DFT results

Calculations on Cd₂PbS₃(100) in Imm2, orthorhombic (6.3-Å-thick slab) with HSE06@PBE yield a calculated smallest direct gap of 2.481 eV.
Calculations on a neutral Ga vacancy defect in Al₃GaP₃As in Pmm2, orthorhombic (cell size N_atoms = 32) with DFT-PBE (remark: doubtful: the moment doesn't fit the electron count, so bands are partly filled on this k-mesh) yield a net spin magnetic moment per cell of 1.369 Bohr magnetons and a highest spin magnetic moment among all atomic sites of 0.188 Bohr magnetons.
With r2SCAN+SOC, we obtain for Al on the Ge site (site 2 of 2) in Ge₂CSi₇ in P1, triclinic (on 1 of 8 sublattice sites) (remark: doubtful: it includes the strain energy of another functional's geometry) a substitutional energy of 0.82 eV.
With DFT-PBE, we obtain for body-centered cubic elemental potassium(111) (10.6-Å-thick slab) a work function φ of 2.25 eV. In the lab, K (Im-3m) shows a work function of 2.25 eV (approximate, photoelectric threshold).
Calculations on a two-dimensional (2D) nanosheet of MoWS₄ in Pmma, orthorhombic (number of layers: 2) with HSE06@PBE yield a calculated smallest direct gap of 2.164 eV. Measurements on bulk MoWS4 (alloy, P63/mmc) find a smallest direct gap of 1.92 eV (80 K, reflectance).
With revPBE, we obtain for the (11-20) surface of GaInAsSb in P3m1 (8.7 Å film) an electron affinity of 3.82 eV.
Calculations on N on the O site (4-fold site) in AlInO₃ in R32, rhombohedral (16.7% N-doped) with DFT-PBE yield a calculated largest spacing between adjacent energy levels near the Fermi level of 1.156 eV and a calculated electronic gap between occupied and empty levels of 0.418 eV.
With PBE+D3(BJ), we obtain for Cd₆TeS₃Se₂ in Cm, monoclinic an effective mass of electrons of 0.08 m_e.
Calculations on N on the O site in Bi₂SrO₆ in P3̄1m, trigonal (on 1 of 18 sublattice sites) with DFT-PBEsol (remark: doubtful) yield a highest spin magnetic moment among all atomic sites of 0.629 Bohr magnetons.
With DFT-PBE, we obtain for WMo3Se3Te5 in Pm an electronic DOS in a window of about ±0.4 eV centered on the Fermi energy of 0.324 states/eV per atom.
With DFT-PBEsol, we obtain for Ag₃Ca₃P₂As in P6̄2m, hexagonal an a of 6.981 Å, a unit-cell edge length c of 4.191 Å, a crystal density of 5.451 g/cm^3, an average nearest-neighbour interatomic distance of 2.740 Å and an average distance from P to its 9 nearest neighbors of 2.853 Å.
Calculations on Al₂PAs(112̄0) in R3m, rhombohedral (9.9-Å-thick slab) with DFT-PBE yield an average nearest-neighbour interatomic distance of 2.394 Å, a slab thickness between the outermost nuclei of 8.589 Å and a closest atom–atom distance of 2.325 Å.
With PBEsol+D3(BJ), we obtain for Al₃In₃AsP₅ in Cm, monoclinic (remark: doubtful: it includes the strain energy of another functional's geometry) an InAlAs₂–InAlP₂ mixing energy (Cm endmembers as reference) of 3.306 meV per atom.
Calculations on the (110) surface of La3PTe2 in I4/mmm (6.3 Å film) with MACE-MPA-0 (machine-learned potential) yield a surface formation energy of 0.42 J m⁻².
Calculations on C on the N site in SrBaNBr in R3m, rhombohedral (on 1 of 7 sublattice sites) with PBE0 yield a calculated electronic gap between occupied and empty levels of 2.255 eV, a net spin magnetic moment per cell of 1 Bohr magnetons and a highest spin magnetic moment among all atomic sites of 0.626 Bohr magnetons.
Calculations on MoW₂Si₆(001) in C222, orthorhombic (13.2-Å-thick slab) with DFT-PBE yield a work function φ of 4.25 eV.
With DFT-PBEsol, we obtain for zirconium silicon selenide (ZrSiSe) in P4/nmm, tetragonal an a of 3.603 Å, a unit-cell edge length c of 8.285 Å, a crystal density of 6.122 g/cm^3, an average nearest-neighbour interatomic distance of 2.674 Å and a closest atom–atom distance of 2.548 Å. As measured, it has a = 3.63, c = 8.36 Å (PbFCl type, X-ray diffraction) and a density of 5.98 g/cm³ (tetragonal, X-ray density).
With PET-OMat-S (machine-learned potential), we obtain for B20 manganese silicide in P2₁3, cubic a cell volume per atom of 11.6 Å^3/atom. Experimentally, MnSi (P213) has a volume of 11.82 Å³/atom (diffraction).
Calculations on KBiO3 in R-3c with DFT-PBEsol yield a crystal density of 6.674 g/cm^3, an average nearest-neighbour interatomic distance of 2.229 Å, an a of 5.966 Å, a unit-cell edge length c of 14.34 Å and an average distance from K to its 3 nearest neighbors of 2.661 Å.
Calculations on the (0001) surface of alpha-quartz SiO2 in P3221 (9.1 Å film) with DFT-PBE yield an IP of 8.37 eV. In experiments on SiO2 (amorphous), the ionisation energy is 9.4 eV.
With DFT-PBEsol, we obtain for a thin film exposing the (110) face of BiNa (~14 Å thick ({100} of the parent cubic lattice), outermost Na replaced by Li) (remark: doubtful) an electronic DOS in a window of about ±0.2 eV centered on the Fermi energy of 0.439 states/eV per atom.
Calculations on a sheet of SnGeO2 with DFT (LDA) (remark: doubtful: it relaxed to a cell whose proportions differ from the given one's by over 8%) yield an effective mass of electrons of 0.57 m_e.
Calculations on a neutral Ti-on-W antisite in W2TiVO8 in Immm (36-atom cell) with DFT-PBE (remark: not the ground state) yield an electronic DOS in a window of about ±0.4 eV centered on the Fermi energy of 0.398 states/eV per atom, a spin polarization near the Fermi level of 31.89 %, a net spin magnetic moment per cell of 7.628 Bohr magnetons and a highest spin magnetic moment among all atomic sites of 1.520 Bohr magnetons.
With r2SCAN+D3(BJ), we obtain for a two-dimensional (2D) nanosheet of HgPbTe₂ in R3m, rhombohedral (1 monolayer) an electron affinity of 4.68 eV.
With DFT-r2SCAN, we obtain for Hf2CSn MAX phase in P63/mmc an a of 3.332 Å and a unit-cell edge length c of 14.38 Å. In experiments on it, a = 3.321, c = 14.37 Å (211 MAX phase, hexagonal, powder, 300 K, energy-dispersive synchrotron XRD).
With DFT-r2SCAN, we obtain for In4SbP3 in P-43m an a of 6.067 Å.
Calculations on lead dibromide (PbBr₂) in R3̄m, rhombohedral with LDA (VWN) yield a calculated band gap of 2.33 eV. As measured, PbBr2 (Pnma) has an optical gap of 3.97 eV (8 K, polarized reflectance).
With SCAN, we obtain for Bi on the Sn site (next to 4 Si) in Sn₂Ge₃Si₇ in P3m1, trigonal (on 1 of 6 sublattice sites) an electronic DOS in a window of about ±0.4 eV centered on the Fermi energy of 0.182 states/eV per atom.
With DFT-PBE, we obtain for a (112̄0) slab of cadmium metaarsenate (CdAs₂O₆) in P3̄1m, trigonal (7.3-Å-thick slab) an IP of 7.45 eV.
Calculations on fcc elemental ruthenium(111) (6.5-Å-thick slab) with WC+SOC yield an electronic DOS in a window of about ±0.2 eV centered on the Fermi energy of 0.957 states/eV per atom.
With DFT-PBEsol, we obtain for Si on the In site (site 2 of 2) in Ga₂InAs₃ in R3, rhombohedral (on 1 of 4 sublattice sites) a calculated electronic gap between occupied and empty levels of 0.000 eV.
Calculations on monoclinic cobalt monogermanide(100) (5.7-Å-thick slab) with DFT-PBEsol yield a surface formation energy of 2.04 J m⁻².